{"compound": "Ba3P14", "space_group": "P2_1/c", "method": "DFT-r2SCAN", "volume per atom [Å³/atom]": 25.9, "measured": "volume = 24.94 Å³/atom (diffraction)"}
{"compound": "Mn2AlN", "space_group": "P6_3/mmc", "method": "DFT-r2SCAN", "volume per atom [Å³/atom]": 11.6}
{"compound": "Sr4Mn3O10", "space_group": "Cmce", "method": "r2SCAN+U", "formation enthalpy [eV/atom]": -2.63}
{"compound": "Ti3InN", "space_group": "Pm-3m", "method": "DFT-r2SCAN", "formation enthalpy [eV/atom]": -0.98}
{"compound": "inverse perovskite Ti3InC", "system": "temperature: 300", "method": "DFT-r2SCAN", "4-phonon to total scattering rate ratio for heat-carrying modes (phonon BTE, r2SCAN, 300 K) [%]": 7.0, "thermal-conductivity-weighted median phonon mean free path at 300 K from r2SCAN BTE calculations [nm]": 18.4}
{"compound": "SrYScTe4", "space_group": "P2/m", "method": "DFT-r2SCAN", "mass per unit volume [g/cm³]": 4.97, "energy relative to competing phases [meV per atom]": 28, "energy of cohesion [eV/atom]": 4.39}
{"compound": "NaGd4S5", "space_group": "Immm", "method": "DFT-r2SCAN", "formation enthalpy [eV/atom]": -2.21}
{"compound": "SrH2", "space_group": "Fm-3m", "method": "the relaxation of a second structure type (r2SCAN)", "calculated Kohn–Sham gap change on transformation to the rutile phase [eV]": 1.73, "(V_rutile − V_initial)/V_initial [%]": 18.8}
{"compound": "cubic perovskite SrSiO3", "method": "DFT-r2SCAN", "mass per unit volume [g/cm³]": 5.55, "energy relative to competing phases [meV per atom]": 278, "energy of cohesion [eV/atom]": 5.99, "measured": "SrSiO3 (hexagonal SrSiO3): density = 3.65 g/cm³ (single crystal)"}
{"compound": "Cu6CrO8", "space_group": "Fm-3m", "method": "DFT-r2SCAN", "largest local moment [Bohr magnetons]": 2.12, "μ_0M_s [T]": 0.13, "FM stabilisation energy against the most favourable competing order [meV per magnetic atom]": 4}
{"compound": "NaBaP3O9·3H2O", "space_group": "P-1", "method": "r2SCAN0", "calculated bandgap [eV]": 8.41}
{"compound": "ordered CdTe0.2Se0.8(10-11)", "space_group": "P3m1", "method": "DFT-r2SCAN", "remark": "perhaps lowered by a distortion", "specific surface energy [J m-2]": 0.37}
{"compound": "MgBeTe2", "space_group": "I-42d", "method": "r2SCAN+rVV10", "formation enthalpy [eV/atom]": -0.71}
{"compound": "AgZn2AlS4(110)", "space_group": "I-4", "method": "DFT-r2SCAN", "specific surface energy [J m-2]": 0.79}
{"compound": "LuP3O9", "space_group": "Cc", "method": "r2SCAN+rVV10", "volume per atom [Å³/atom]": 13.9, "measured": "LuP3O9 (R-3): volume = 14.67 Å³/atom (100 K, diffraction)"}
{"compound": "Ho3Fe4Ge4", "space_group": "Immm", "method": "DFT-r2SCAN", "volume per atom [Å³/atom]": 17.4}
{"compound": "CaIn2Cl4", "space_group": "Pbam", "method": "DFT-HSE06", "calculated direct gap E_g^dir [eV]": 2.98}
{"compound": "Y3Cu9Al2(100)", "space_group": "Immm", "method": "DFT-r2SCAN", "specific surface energy [J m-2]": 1.49}
{"compound": "MgTi4Co5", "space_group": "R-3m", "method": "DFT-r2SCAN", "shear elastic modulus [GPa]": 90.9, "Young modulus [GPa]": 227}
{"compound": "NaV2O5", "space_group": "Pmmn", "method": "r2SCAN+U", "mass per unit volume [g/cm³]": 3.49, "energy relative to competing phases [meV per atom]": -4, "measured": "NaV2O5 (α', Pmn21): density = 3.42 g/cm³ (directly measured density)"}
{"compound": "MnOs3", "space_group": "P6_3/mmc", "method": "DFT-r2SCAN", "formation enthalpy [eV/atom]": 0.04}
{"compound": "Cu3MgV4O14", "space_group": "P1", "method": "r2SCAN+U+rVV10", "remark": "the magnetic order is undecided", "largest local moment [Bohr magnetons]": 0.73, "μ_0M_s [T]": 0.04, "FM stabilisation energy against the most favourable competing order [meV per magnetic atom]": -5}
{"compound": "RbFeP2O7", "space_group": "P2_1/c", "method": "r2SCAN+U", "mass per unit volume [g/cm³]": 3.47, "energy relative to competing phases [meV per atom]": -55}
{"compound": "Li5GaF8", "space_group": "Cmmm", "method": "G0W0@r2SCAN (with r2SCAN's spin-orbit coupling added)", "calculated lowest direct G₀W₀ quasiparticle gap including SOC [eV]": 12.51, "calculated ΔE_g (direct minus fundamental, SOC-corrected G0W0) [eV]": 0.11}